Simulation summary

compound	space group	case	functional	remark	result	experiment
Ti2MnFe	P4/mmm	P4/mmm order with 33% unlike pairs	PBEsol	-	atomic volume 13 Å³/atom	-
Hg7Se6Te	R3m	at 1 GPa	MACE-MPA-0+D3(BJ) (machine-learned potential)	-	atomic volume 30 Å³/atom	-
NbW$_{7}$	#123	external pressure of 8 GPa	r2SCAN	-	volumetric strain -2.509 %	-
Nb$_{2}$Co$_{3}$Ir	#166	-	PBEsol	-	heat of formation -0.3 eV atom⁻¹	-
CrBrI$_{2}$	#63	-	N12-SX	not the ground state	net magnetic moment μ 0.8 μ_B/atom	-
Nb2Co4AlGa	I-4m2	-	PBEsol	-	D(E) averaged from about 0.4 eV below to about 0.4 eV above E$_{F}$ 0.763 states/eV per atom; energy per atom referenced to the P4/mmm-ordered phase with 100% unlike pairs 103.4 meV per atom	-
scheelite-type KTcO$_{4}$	#88	under biaxial strain of -0.8% in the (001) plane	rSCAN	doubtful	hole effective mass (harmonic mean over directions) 4.635 m0	-
Pd$_{2}$Ni$_{3}$In$_{2}$	#12	strained +4.5% in shear between [100] and [010]	PBEsol+DMFT	-	theoretical bandgap energy 0.0 eV	-
Ba$_{2}$MnZnO$_{2}$SeS	#156	-	PBEsol+DMFT	-	long-time d-shell moment in the paramagnet (maximum over sites) 4.798 Bohr magnetons; max. instantaneous d moment 4.819 Bohr magnetons	-
β-HgS	F-43m	+3.6% uniaxial strain along [110], other dimensions held	HLE16	-	strong-absorption onset (α = 10 μm⁻¹) 1.929 eV; R(589 nm) 23.32 %; refractive index n (λ = 589 nm) 2.744; extinction coefficient at 589 nm 0.544; refractive index n (λ = 193 nm) 1.618; extinction coefficient at 193 nm 0.054	unstrained HgS (F-43m): refractive index 3.37 (at 589 nm, 4-coordinate polymorph)
CdZnPbSe$_{4}$	#82	-	PET-OMat-S (machine-learned potential)	-	atomic volume 29 Å³/atom	-
Ca2FeO3Cl	P4/nmm	+2% biaxial strain in the (001) plane	PBEsol	-	D(E) averaged from about 0.4 eV below to about 0.4 eV above E$_{F}$ 0.383 states/eV per atom; DOS spin polarization near E$_{F}$ -68.35 %; maximum site-projected spin moment 3.430 Bohr magnetons; strain energy per atom 6.272 meV per atom; average of the two in-plane principal stresses (tension taken as positive) 3.935 GPa	unstrained Ca2FeO3Cl (P4/nmm): ordered moment 3.89 μB (for Fe, 4 K, neutron powder diffraction)
alpha-PbO$_{2}$	#60	-	MS2	doubtful: it includes the strain energy of another functional's geometry	heat of formation -0.9 eV atom⁻¹	formation enthalpy -63.2 kcal/mol, or -0.914 eV/atom (α, 298 K)
KBa$_{2}$BiO$_{5}$	#71	under biaxial strain of -0.5% in the (010) plane	PBEsol	-	strain energy per atom 0.498 meV per atom; average of the two in-plane principal stresses (tension taken as positive) -0.865 GPa	-
Sr$_{2}$AuAl	#38	-	r2SCAN+SOC	-	D(E) averaged from about 0.2 eV below to about 0.2 eV above E$_{F}$ 0.720 states/eV per atom; average electron speed at the Fermi level 3.818 10⁵ m/s	-
SnTiVN$_{4}$	#36	-	HSE06	-	heat of formation -0.5 eV atom⁻¹	-
Ni2In-type CaH$_{2}$	#194	initial space group Cmcm	OFR2	-	heat of formation -0.6 eV atom⁻¹	CaH2 (orthorhombic, C29 type, Pnma): formation enthalpy -45.1 kcal/mol
La$_{3}$RhSe$_{2}$	#139	-	HSE06	-	heat of formation -1.7 eV atom⁻¹	-
AuSn$_{4}$P$_{2}$	#12	-	r2SCAN	-	theoretical bandgap energy 0.0 eV	-
TiNb3Co8Al4	Pm-3m	-	PBEsol	-	heat of formation -0.5 eV atom⁻¹	-
ordered TiSe$_{1.5}$Te$_{0.5}$	#187	cell parameters taken from Mo$_{2}$Se$_{3}$Te	r2SCAN+D3(BJ)	-	D(E) averaged from about 0.4 eV below to about 0.4 eV above E$_{F}$ 0.530 states/eV per atom	-
Mg$_{2}$ZnS$_{2}$Se	#107	-	OFR2	-	atomic volume 18 Å³/atom	-
Rb$_{4}$SnPb$_{3}$Br$_{12}$	#87	-	HSE06	-	heat of formation -1.4 eV atom⁻¹	-
HfMnIr2	Fm-3m	-	HSE06	-	atomic volume 16 Å³/atom	-